Calculated properties

mBEEF run on Li2CaGeSe4 in I-42m (remark: doubtful: it relaxed to a cell whose proportions differ from the given one's by over 8%) finished: enthalpy of formation = -1.20 eV/atom
r2SCAN+rVV10 run on TaRu2Co intermetallic in Pmm2 finished: density of electronic states g(E) within roughly 0.2 eV on either side of the Fermi level = 1.008 states/eV per atom
PBEsol run on CuPS3 in P42/mnm finished: computed lowest direct bandgap = 1.298 eV; vs measured: band gap = 2.2 eV (298 K, UV-vis diffuse reflectance)
r2SCAN run on ScInAl2N4 (scandium indium aluminum nitride) in C2/m finished: bulk modulus = 231 GPa
r2SCAN run on Rb2MgCdF6 (rubidium magnesium cadmium fluoride) in Fm-3m finished: V/N = 15.1 Å³ per atom
r2SCAN run on Cs3H2F in Fmmm finished: V/N = 30.1 Å³ per atom
PET-OMat-S (machine-learned potential) run on PbHgSe2 (lead mercury selenide) in P4/mmm finished: V/N = 27.4 Å³ per atom
GFN1-xTB (tight binding) run on ordered Ga0.625Al0.375As in Cm, at 2 GPa finished: V/N = 22.4 Å³ per atom
r2SCAN run on ordered TiGa0.5Al1.5 in R-3m, keeping the Hf2GaAl3 lattice finished: bulk modulus = 87 GPa
PBEsol run on Cu4HF3 in Pm-3m (remark: doubtful: the cell is unstable against strain in DFT) finished: elastic constant C11 = 115.4 GPa, elastic constant C12 = 100.8 GPa, elastic constant C44 = -9.98 GPa
HSE06 run on Ti3MoPb2 intermetallic in Cmmm finished: bulk modulus = 132 GPa
r2SCAN+rVV10 run on Hf2ZrSnS8 (hafnium zirconium tin sulfide) in P2/m finished: reciprocal of the direction-averaged inverse hole effective mass = 0.837 mₑ
BEEF-vdW run on SnGeSSe3 in P3m1, +2.4% (0001) biaxial strain finished: V/N = 27.0 Å³ per atom
SevenNet-0+D3(BJ) (machine-learned potential) run on Cs2LaYO4 in P2/m finished: V/N = 19.7 Å³ per atom
MACE-MPA-0 (machine-learned potential) run on Pb3Nb2SnO9 (lead niobium tin oxide) in P-3m1 finished: enthalpy of formation = -1.86 eV/atom
PBEsol+DMFT run on MoSn4S10 (molybdenum tin sulfide) in P-3m1 finished: maximum dynamically screened moment of a d shell in the paramagnetic state = 0.787 Bohr magnetons, maximum equal-time d-shell moment = 2.011 Bohr magnetons, QP mass enhancement = 1.683
HSE06 run on Mg2Ta2O7 (magnesium tantalum oxide) in C2/m finished: computed VBM–CBM gap = 5.44 eV
HSE06+D3 run on C6Br4O6Ru2 in C2/m, at 4 GPa finished: longest Br–neighbour distance in the first coordination sphere = 2.539 angstrom, volume change = -17.90 %
PBEsol run on Sr2SnSb2 in Cmc21 finished: D_calc = 5.340 g/cm^3, average distance from each atom to its closest neighbor = 3.061 angstrom, lattice constant a = 4.512 angstrom, lattice constant b = 21.22 angstrom, c = 6.982 angstrom, avg. NN distance at the Sn site (4 neighbors) = 3.024 angstrom
HSE06 run on LaRuMnSi2 (lanthanum ruthenium manganese silicide) in C2 (remark: doubtful: it includes the strain energy of another functional's geometry) finished: enthalpy of formation = -0.75 eV/atom
Stillinger-Weber (force field) run on Zn6S2Te3Se in P1, at 2 GPa finished: V/N = 24.1 Å³ per atom
r2SCAN run on TaNb3Au8 in Immm finished: V/N = 17.2 Å³ per atom
r2SCAN run on YMgAl4 intermetallic in F-43m finished: bulk modulus = 77 GPa
vdW-DF3-opt1 run on Ga3Al2As4Sb in Cm finished: computed VBM–CBM gap = 0.60 eV